Computed values

With the study of a defect in HSE06 (with r2SCAN's lattice and size correction), we obtain for Ti on Zn's site in Zn2GeSiN4 [P21] a HSE06 donor charge transition level below the conduction band minimum of 0.65 eV and a deepest defect level from the nearest band edge (HSE06) of 1.80 eV.

Calculations on alpha-NdB3O6 with r²SCAN yield a heat of formation of -2.96 eV per atom.

Calculations on Cd12Zn3NiTe16 [Fmm2, no. 42] with r2SCAN+rVV10 yield a heat of formation of -0.47 eV per atom.

With a search for surface states (r2SCAN), we obtain for Ba2MgAsP [Cmc21, no. 36] a calculated extent of unoccupied surface states into the band gap of 0.00 eV, a calculated energy by which filled surface states extend into the bandgap of 0.00 eV and a calculated total in-gap energy width of surface states of 0.00 eV.

Calculations on Pd on Cu's site in Cu3In2GaSe6 [C2] with r2SCAN, against HSE06's band edges yield a defect acceptor level above the valence band edge of 0.91 eV and an energy separation between the deepest defect level and the nearest band edge of 0.04 eV.

Calculations on As2Te2S [R-3m, no. 166] with r²SCAN yield a net magnetization of 0.00 μB per atom.

Calculations on moganite (SiO2) [C2/c] with r2SCAN+rVV10 yield a calculated E_g of 6.64 eV. In the lab, SiO2 (phase not stated) shows a band gap of 9.0 eV (indirect).

With r²SCAN, we obtain for the (110) surface of Ni5InAl2 [Cmmm] (no spin) a surface energy γ of 1.64 J/m^2.

Calculations on PrEuRuH6 [F-43m, no. 216] with r²SCAN (remark: 4f moments left out; the magnetic order is undecided) yield a net magnetization of 0.82 μB per atom.

With r²SCAN, we obtain for the (102) surface plane of SrMgSi [Pnma, no. 62] a surface energy γ of 0.83 J/m^2.

With r²SCAN, we obtain for Cu6Sn5 [C2/c, no. 15] a modulus of elasticity in shear of 44 GPa and a modulus of elasticity of 113 GPa. In experiments on Cu6Sn5 (C2/c), the shear modulus is 32.68 GPa (293 K, from Young's modulus and Poisson's ratio measured in compression) and the Young's modulus is 112.3 GPa (η, monoclinic).

With r²SCAN, we obtain for alpha-quartz-type GaAsO4 [P3121] a net magnetization of 0.00 μB per atom.

With r²SCAN, we obtain for SrWN3 [C2/c, no. 15] a cell volume per atom of 16.2 Å^3/atom.

Calculations on In3GaTe4 [I-42m, no. 121] with r²SCAN yield a density ρ of 5.96 g/cm³, a formation energy ΔE_cp relative to the most competing phases of 101 meV atom⁻¹ and a cohesion energy of 2.76 eV per atom.

Calculations on the (510) surface of Fe2Co13 [C2/m] with r²SCAN yield a workfunction of 5.07 eV.

With r2SCAN+rVV10, we obtain for the (001) surface of Sc2NiAs [Amm2] (no spin) a surface energy γ of 1.41 J/m^2.

With r2SCAN+U, we obtain for Cu20GeO12(AsO4)7 [P1] a density ρ of 5.33 g/cm³ and a formation energy ΔE_cp relative to the most competing phases of 20 meV atom⁻¹.

Calculations on Sr3Ni2O6 [I4/mmm, no. 139] with r²SCAN yield a cell volume per atom of 13.1 Å^3/atom.

Calculations on an interstitial aluminum atom (Al_{i}) in Ni3B [Pnma, no. 62] with r²SCAN yield a change in total magnetic moment of the cell on adding one Al atom of 0.00 Bohr magnetons.

With r²SCAN, we obtain for YAu2Si2 [I4/mmm, no. 139] a modulus of elasticity in shear of 49 GPa and a modulus of elasticity of 130 GPa.

Calculations on Cu3TaSe3S [R3m, no. 160] with r²SCAN yield a cell volume per atom of 22.2 Å^3/atom.

Calculations on AgIn4GaSe8 [P-42m, no. 111] with r2SCAN+rVV10 yield a net magnetization of 0.00 μB per atom.

Calculations on BaNi2Al5 [Immm, no. 71] with r²SCAN yield a r2SCAN-calculated fluorine adsorption energy ΔE_F of -2.491 eV.

Calculations on Ca2BN [Cmcm, no. 63] with r²SCAN yield a density ρ of 2.63 g/cm³, a formation energy ΔE_cp relative to the most competing phases of 293 meV atom⁻¹, a cohesion energy of 4.33 eV per atom and a DOS at E_F of 0.19 per eV per atom.

With r2SCAN+rVV10, we obtain for MgZn3Se4 [I-42m, no. 121] a density ρ of 4.78 g/cm³, a formation energy ΔE_cp relative to the most competing phases of 17 meV atom⁻¹ and a cohesion energy of 3.18 eV per atom.

With r²SCAN, we obtain for CaAgBi [P63/mmc] a calculated E_g of 0.00 eV.

With r2SCAN+U, we obtain for ZnMnTi2O6 [R3, no. 146] a largest atomic magnetic moment of 4.15 Bohr magnetons, a net magnetization of 0.00 T and an E(lowest non-FM order) − E(FM) of -2 meV per magnetic atom.

Calculations on Ca8Y7Bi8GaSe32 [Cm, no. 8] with r²SCAN yield a heat of formation of -1.49 eV per atom.

With r²SCAN, we obtain for Co4Ni3 [I4/mmm, no. 139] a calculated E_g of 0.00 eV.

With r²SCAN, we obtain for Ca3Fe4V6O24 [P-1, no. 2] a bulk modulus B of 90 GPa.

Calculations on the (130) surface plane of BaZnO2 [Cmcm, no. 63] with r²SCAN (remark: with the H2O split) yield an energy of adsorption of H2O of -1.33 eV.

Calculations on the (111) surface plane of TaO [Pm-3m, no. 221] with r²SCAN yield a surface energy γ of 2.40 J/m^2.